{"compound": "Cs₃Bi₂Br₉", "space_group": "P3̄m1", "method": "LAK", "theoretical least direct gap [eV]": 3.04, "expt.": "band gap = 2.5 eV"}
{"compound": "Ba₄B₁₁O₂₀F", "space_group": "Cmc2₁", "system": "r2SCAN-optimized structure", "method": "TASK", "theoretical least direct gap [eV]": 7.63}
{"compound": "Nb3Se5Cl7", "space_group": "P21/m", "system": "on the r2SCAN+rVV10 structure", "method": "G0W0 from r2SCAN", "theoretical least direct gap [eV]": 2.29, "expt.": "band gap = 1.49 eV (monoclinic, 300 K)"}
{"compound": "Ba₅(BO₃)₃F", "space_group": "Pnma", "method": "B3LYP", "theoretical least direct gap [eV]": 5.75, "expt.": "optical gap = 5.3 eV (orthorhombic, Sr5(BO3)3F type, single crystal, 300 K, optical absorption)"}
{"compound": "spinel ZnMn₂O₄", "method": "vdW-DF3-opt2", "theoretical least direct gap [eV]": 0.85, "expt.": "band gap = 1.7 eV (spinel, p-type)"}
{"compound": "α-quartz GeO2", "space_group": "P3121", "method": "HSE06+D3", "theoretical least direct gap [eV]": 5.63, "expt.": "band gap = 6.6 eV (hexagonal, quartz type)"}
{"compound": "Pb3(B3O7)(NO3)", "space_group": "Pnma", "method": "B3LYP", "theoretical least direct gap [eV]": 4.91}
{"compound": "thio-LISICON Li₄GeS₄", "method": "r2SCAN+rVV10", "theoretical least direct gap [eV]": 2.96, "expt.": "band gap = 4.13 eV (orthorhombic)"}
{"compound": "perovskite LaScO₃", "method": "r2SCANh", "theoretical least direct gap [eV]": 5.51, "expt.": "band gap = 6.0 eV (onset of optical conductivity)"}
{"compound": "Tl₂Hg₃Se₄", "space_group": "C2/c", "method": "HSEsol", "theoretical least direct gap [eV]": 1.90, "expt.": "optical gap = 1.57 eV (at an unstated temperature)"}
{"compound": "chalcopyrite CuGaSe₂", "method": "HSE06+D3", "theoretical least direct gap [eV]": 1.55, "expt.": "band gap = 1.68 eV (chalcopyrite, 300 K)"}
{"compound": "Zn2In2S5", "space_group": "R3m", "method": "r²SCAN", "theoretical least direct gap [eV]": 0.26, "expt.": "band gap = 2.65 eV (IIIa, 77 K, direct, E perpendicular to c, reflection)"}